Calculated properties

ZnBeTe2 (I-42d) by r2SCAN => density 5.37 g/cm³, energy above competing phases 7 meV/atom, cohesive energy 2.96 eV/atom
Heusler Rh2CuSn by r2SCAN => density 11.06 g/cm³, energy above competing phases -88 meV/atom, cohesive energy 4.88 eV/atom, states at Fermi level 0.39 per eV per atom
Cu5Mn7O16 (C2/m, no. 12), gap: HSE06, wavelength: 193, period: 100, width: 30, height: 150 by r2SCAN+U, with independent particles => film's refractive index n at 193 nm 1.75, film's extinction coefficient k at 193 nm 0.97
Hf2CuGe4 (Cmcm, no. 63) by r2SCAN+rVV10 => volume 16.6 Å³ per atom [experimental value: volume 16.57 Å³/atom (diffraction)]
ditellurium pentoxide (P21, no. 4) by r2SCAN+rVV10 => largest acousto-optic figure of merit for longitudinal sound 14.20 10⁻¹⁵ s³/kg, largest Brillouin figure n⁷p²/ρv 316.8 10⁻⁹ m² s/kg, change of the mean refractive index with pressure 10.10 10⁻³ per GPa, largest stress-optic coefficient 16.2 per TPa
silicon monotelluride (R-3m, no. 166), temperature: 300 by Boltzmann equation in r2SCAN+rVV10 (remark: without scattering by electrons; metallic, and in good metals electrons carry most of the heat; the lattice part leaves out scattering by electrons, so may be too high) => mean lattice thermal conductivity at 300 K by the Boltzmann equation in r2SCAN 4.05 W/(m K), lattice thermal conductivity in its worst direction at 300 K by the Boltzmann equation in r2SCAN 1.05 W/(m K), ratio of the lattice thermal conductivity in r2SCAN with dispersion forces at 300 K in the best direction to that in the worst 5.3
ordered Mg0.75Hg0.25Se (I-42m, no. 121) by r2SCAN+rVV10 => bulk modulus 51 GPa
ordered ZnSe0.8S0.2 (I-4, no. 82) by an optimally tuned hybrid (PBE-based) => tuned share of exact exchange at short range 34.0 %, spread of the Wannier function that it's tuned on 3.22 Å²
Ta6SiC3 (P21/m, no. 11) by r2SCAN, for the best-conducting or the mean polarisation (remark: above a zero of ε1 at 1.22 eV that is too damped to count) => energy of the lowest plasmon for the best-conducting or the mean polarisation 22.24 eV
CaPaF6 (P321, no. 150) by r2SCAN => volume 12.8 Å³ per atom
MgFe2PdO6 (R3) by HSE06 => calculated band gap 2.36 eV
BaYCuS3 (Cmcm, no. 63) by r2SCANh (remark: without LO-TO splitting) => highest zone-center phonon frequency 320 cm⁻¹
2H-silver gallium oxide by strained cells' stresses (r2SCAN) => longitudinal modulus, as AMSET was given it 225 GPa
BaP4Te2 (Pnma) by r2SCAN+rVV10 => calculated band gap 1.30 eV
Na3Co3MnO8 (R-3m, no. 166) by r2SCAN+U => density 4.75 g/cm³, energy above competing phases 8 meV/atom
Rb2TiTeS2 (Cmcm, no. 63), (001) facet by r2SCAN+rVV10 (remark: may be polar) => surface energy 0.81 J/m²
inverse perovskite Pr3SnN by r2SCAN+rVV10 (remark: 4f moments left out) => net magnetic moment 0.00 μB per atom
mullite-type YMn2O5 by HSE06 => calculated least direct gap 3.07 eV, calculated band gap with spin-orbit coupling 3.02 eV [experimental value: optical gap 1.21 eV]
NaZn4As3 (R-3m, no. 166) by r2SCAN+rVV10 => volume 19.9 Å³ per atom [experimental value: volume 20.61 Å³/atom (200 K, diffraction)]
MgNi3O6 (P-1, no. 2), (-113) facet by r2SCAN => ionization potential 5.69 eV
Sb3Te2 (R-3m, no. 166) by r2SCAN+rVV10 => bulk modulus 45 GPa
Sn5SbTe4 (I4/mmm, no. 139) by r2SCAN+rVV10 => density 6.56 g/cm³, energy above competing phases 17 meV/atom, cohesive energy 3.19 eV/atom, states at Fermi level 0.24 per eV per atom
Ba2InO3F (P4/nmm) by r2SCAN => shear modulus 38 GPa, Young's modulus 100 GPa
Sc5Ge2 (C2/c, no. 15) by r2SCAN => bulk modulus 75 GPa
CdGaSbTe (R3m, no. 160), temperature: 300, grain: 50 by Boltzmann equation in r2SCAN+rVV10 => mean lattice thermal conductivity at 300 K by the Boltzmann equation in r2SCAN 6.83 W/(m K), lattice thermal conductivity in its worst direction at 300 K by the Boltzmann equation in r2SCAN 5.79 W/(m K), ratio of the best direction's lattice thermal conductivity to the worst's at 300 K by the Boltzmann equation in r2SCAN 1.27, mean width of the phonons, as a share of their frequency, at 300 K by the Boltzmann equation in r2SCAN 1.28 %, share of the lattice thermal conductivity that is tunnelling between modes at 300 K by the Boltzmann equation in r2SCAN 0.72 %, mean lattice thermal conductivity in grains of 50 nm at 300 K by the Boltzmann equation in r2SCAN 3.12 W/(m K)
rosiaite-type calcium metaantimonate, temperature: 300 by Boltzmann equation in the hybrid HSE06 => mean lattice thermal conductivity at 300 K by the Boltzmann equation in HSE06 12.95 W/(m K), lattice thermal conductivity in its worst direction at 300 K by the Boltzmann equation in HSE06 5.73 W/(m K), ratio of the best direction's lattice thermal conductivity to the worst's at 300 K by the Boltzmann equation in HSE06 2.89, mean width of the phonons, as a share of their frequency, at 300 K by the Boltzmann equation in HSE06 0.84 %, share of the lattice thermal conductivity that is tunnelling between modes at 300 K by the Boltzmann equation in HSE06 1.62 %
Sr5Ge2N6 (C2/c), temperature: 300 by Boltzmann equation in PET-MAD, on a structure that the potential relaxed and DFT didn't => mean lattice thermal conductivity at 300 K by the Boltzmann equation in a learned potential 1.37 W/(m K), lattice thermal conductivity in its best direction at 300 K by the Boltzmann equation in a learned potential 1.45 W/(m K), lattice thermal conductivity in its worst direction at 300 K by the Boltzmann equation in a learned potential 1.32 W/(m K), ratio of the best direction's lattice thermal conductivity to the worst's at 300 K by the Boltzmann equation in a learned potential 1.09, mean lattice thermal conductivity with one isotope of each element at 300 K by the Boltzmann equation in a learned potential 1.37 W/(m K), mean width of the phonons, as a share of their frequency, at 300 K by the Boltzmann equation in a learned potential 2.90 %
hydrogen chloride phase III by rev-vdW-DF2 => volume 18.8 Å³ per atom [experimental value: volume 19.77 Å³/atom (diffraction)]
Zr3GeN (Cmcm, no. 63) by isotropic Eliashberg theory in r2SCAN => superconducting temperature by isotropic Eliashberg theory in r2SCAN 0.2 K
AgTiF6 (P-1, no. 2) by HSE06 with independent particles, at long wavelengths => long-wave birefringence by independent particles on HSE06's bands 0.080, long-wave refractive index by independent particles on HSE06's bands 1.57
AgZnGaSe3 (Cm, no. 8) by an optimally tuned hybrid with spin-orbit coupling => calculated band gap 1.44 eV
La4ZrN5 (I4, no. 79) by r2SCAN, with independent particles => film's extinction coefficient k at 248 nm 1.27, film's refractive index n at 248 nm 2.75